DFT results

Within ωB97X-D3(BJ), gaseous Nb(O)H2⁻ (triplet, anion of: dihydridooxoniobium) is found to have a harmonic vibrational frequency of mode 1 of 6 (ascending order) of 308 1/cm, a harmonic vibrational frequency of mode 2 of 6 (ascending order) of 448 1/cm, a harmonic vibrational frequency of mode 3 of 6 (ascending order) of 582 1/cm, a harmonic vibrational frequency of mode 4 of 6 (ascending order) of 971 1/cm, a harmonic vibrational frequency of mode 5 of 6 (ascending order) of 1427 1/cm and a harmonic vibrational frequency of mode 6 of 6 (ascending order) of 1467 1/cm. An O atom (neighbours Ga at 1.82 Å (which has 4 O), Zn at 1.89 Å (4 O), In at 2.10 Å (5 O); 2.66 Å from the defect) at interstitial H (charge -1; as H on metal; nearest metals Zn at 1.8 Å, In at 1.9 Å, Ga at 2.7 Å, In at 3.2 Å and Ga at 3.2 Å) in amorphous In-Ga-Zn-O (In:Ga:Zn = 1:3:2) was studied in HSE06 ΔSCF on r²SCAN geometries (remark: not checked against measurements; a learned potential made the glass; usually not the lowest form at this charge; without the cell's charged background, about 0.2 eV higher per unit of positive charge), where its O 1s chemical shift in binding energy, referenced to the average of all O sites in the defect-free film equals -0.80 eV. The O-B pair (O<sub>C</sub>–B<sub>Si</sub>) in 4H-SiC (most favourable atomic arrangement for each defect charge) was studied in DFT-r2SCAN (remark: not checked against measurements), where its lowest principal elastic dipole moment at charge 0 (positive sign: defect expands the lattice) equals -14.7 eV, its P<sub>2</sub> (q = 0), elastic dipole tensor eigenvalue with P<sub>1</sub> ≤ P<sub>2</sub> ≤ P<sub>3</sub> (positive for expansion) equals -12.9 eV and its maximum eigenvalue of the elastic dipole tensor P<sub>ij</sub> for q = 0 (positive = expansive) equals 4.2 eV. adsorbed AlHCl<sub>2</sub> on Al/Ni-terminated NiAl(110) was studied in rev-vdW-DF2, where its shortest interfacial Al–Ni bond, adsorbate Al to surface Ni equals 2.42 Å, its nearest-neighbor distance from adsorbate Al to surface Al equals 2.83 Å, its shortest interfacial Cl–Al bond, adsorbate Cl to surface Al equals 2.58 Å, its shortest interfacial H–Ni bond, adsorbate H to surface Ni equals 1.55 Å, its longest Al-Cl bond length in the adsorbate equals 2.23 Å and its d(Al–H) in the adsorbate equals 1.88 Å. An N atom (bonded to O and Co, and to Si of the surface) of intact adsorbed Co(CO)3(NO) on bare Si(100), with buckled dimers (p(2×2)) (coverage 0.85 per nm²) was studied in r²SCAN on r²SCAN+rVV10 geometries, where its ground-state Bader charge of N equals -0.94 e. An ordered monolayer of the phosphonic acid C6H2F5O3P (R-PO(OH)2 → RPO3H* + ½ H2, R = pentafluorophenyl) on bare Cu(111) was studied in r²SCAN+rVV10 on rev-vdW-DF2 geometries (remark: not checked against measurements; a small difference, which magnifies errors), where its reaction energy ΔE<sub>r</sub> per molecule inserted into the monolayer (from 2.60 to 3.04 molecules/nm², negative if downhill) equals -4.0 eV and its reaction energy ΔE<sub>r</sub> per molecule inserted into the monolayer (from 3.04 to 3.64 molecules/nm², negative if downhill) equals -2.5 eV. the gas-phase reaction Hf(CH3O)3Cp + Si(NH2)4 → Hf(NHSi(NH2)3)(CH3O)3 + CpH (second reactant: a molecular model of an amino group; surface modeled: silicon nitride) was studied in transition-state theory with Eckart tunneling on r²SCAN-D4//ωB97X-D3(BJ) (remark: not checked against measurements; another of the model's groups binds in the highest saddle, which may lie too low), where its log10 k<sub>HPL</sub> at 100 °C (k in cm³/molecule/s) equals -21.6, its log10 k<sub>HPL</sub> at 200 °C (k in cm³/molecule/s) equals -20.5, its log10 k<sub>HPL</sub> at 300 °C (k in cm³/molecule/s) equals -19.7 and its log10 k<sub>HPL</sub> at 400 °C (k in cm³/molecule/s) equals -19.1. Within rev-vdW-DF2, IrO<sub>2</sub> (No. 136) is found to have a volume per atom of 10.7 A^3/atom. Measurements on it find a volume of 10.68 Å³/atom (diffraction).